Calculated properties

We ran LDA on Sn₈C₇Ge in P3m1 (ε_biax = +1.6% in the (0001) plane, all other strains zero) and found that its N(E) within ~0.4 eV of EF is 0.129 states/eV per atom. We ran PBEsol on a sheet of SnGeBi4Te8 (remark: doubtful: the gap is so narrow that the bands may be inverted) and found that its hole eff. mass (directional harmonic avg.) is 0.349 m₀. We ran r2SCAN on a sheet of In2SeS and found that its hole eff. mass (directional harmonic avg.) is 4.472 m₀. We ran PBE on Pt in Fm-3m and found that its volume per atom is 15.6 A^3/atom. Experiment gives Pt (Fm-3m) a volume of 15.09 Å³/atom (diffraction). When CuAu-I GaAlAs₂ is calculated with HSE06@PBE, the theoretical Eg (direct) is 1.577 eV. When rock salt tin telluride is calculated with MACE-MPA-0 (machine-learned potential), the volume per atom is 32.7 A^3/atom. When it is measured, the volume is 31.45 Å³/atom (diffraction). We ran MACE-MPA-0 (machine-learned potential) on CdZnHf4O10 in Amm2 and found that its lowest optical phonon frequency at Γ (imaginary shown as negative) is 24.72 cm-1. When δ-H₃AlO₃ ((001) in-plane biaxial strain of +1%) is calculated with PBE, the length of lattice vector a is 5.167 Å, the b-axis lattice constant is 5.208 Å, the c lattice constant is 7.278 Å, the density is 2.645 g/cm3, the avg. NN distance rNN is 1.127 Å and the shortest bond length from H to its first coordination sphere is 0.985 Å. Experiment gives H3AlO3 (P212121) a = 5.063 Å (neutron diffraction, on the paper's own axes). Experiment gives unstrained H3AlO3 (gibbsite, γ, P21/c) a density of 2420 kg/m³ (293 K). When GaAlSb₂ (gallium aluminum antimonide) in Cm (+2.25% shear, axes [100] and [010]) is calculated with PBE, the electron effective mass m* is 0.03 m₀. We ran PBE on SnHg₂Zn₂S₅ (tin mercury zinc sulfide) in Imm2 and found that its volume per atom is 24.9 A^3/atom. When RuVO3 in R3c is calculated with PBE (remark: not the ground state), the ΔEf is -1.56 eV atom⁻¹. When arsenic triselenide in C2/m is calculated with PBEsol+D3, the theoretical band gap is 0.28 eV. Measurements on As2Se3 (amorphous) find an optical gap of 1.73 eV (300 K, bulk glass). We ran LDA on titanium trisulfide in P2₁/m ((001) in-plane biaxial strain of +1.5%) (remark: doubtful: the gap is so narrow that the bands may be inverted) and found that its electron effective mass m* is 0.87 m₀. We ran PBEsol on CsGeI₂Br in Pmmm (remark: without LO-TO splitting) and found that its highest phonon wavenumber at q = 0 (without LO–TO splitting) is 142 cm-1. We ran mBJ on Cd₇ZnS₈ (cadmium zinc sulfide) in P3m1 (ε_biax = +1.6% in the (11-20) plane, all other strains zero) and found that its theoretical band gap is 2.67 eV. We ran LDA on Cd₂TeS in P4/mmm and found that its lowest optical phonon frequency at Γ (imaginary shown as negative) is -52.47 cm-1. We ran PBE on GeSc2Se2Te2 in I-4m2 (+2.25% uniaxial strain along [100]) and found that its volume per atom is 27.1 A^3/atom. When intermetallic GdAu₂ in P6/mmm (3 GPa) is calculated with rSCAN, the net magnetic moment μ is 2.48 μ_B/atom. When Li₄ZrS₃O in Cmc2₁ is calculated with LDA, the theoretical band gap is 2.50 eV. We ran r2SCAN+rVV10 on PdReS4 in P2/m and found that its N(E) within ~0.2 eV of EF is 0.559 states/eV per atom. When Sr₂RuBiO₆ (strontium ruthenium bismuth oxide) in P4/mmm is calculated with SevenNet-l3i5 (machine-learned potential), the lowest optical phonon frequency at Γ (imaginary shown as negative) is -177.0 cm-1. We ran PBEsol on Pb₂TiTaO₆ (lead titanium tantalum oxide) in Pmm2 (1.5 GPa) and found that its N(E) within ~0.2 eV of EF is 0.305 states/eV per atom, its spin polarisation of the electronic states near the Fermi level is 23.68 % and its maximum local spin moment is 0.476 Bohr magnetons. We ran MACE-MPA-0 (machine-learned potential) on V₄CN₃ in P3m1 (uniaxially strained by -1.5% along [11-20]) (remark: doubtful: it relaxed to a cell whose proportions differ from the given one's by over 8%) and found that its ΔE vs. the undeformed cell is 0.439 meV/atom and its uniaxial stress (tension positive) is -0.910 GPa. We ran LDA on hexagonal close-packed tin (3 GPa) and found that its N(E) within ~0.2 eV of EF is 0.506 states/eV per atom.